According to PBE+D3(BJ), PbBi6Te10 [R-3m] (-2.25% biaxial strain in the (0001) plane) has a volume of 32.8 Å³/atom. In experiments on unstrained PbBi6Te10 (R-3m), the volume is 33.75 Å³/atom (diffraction).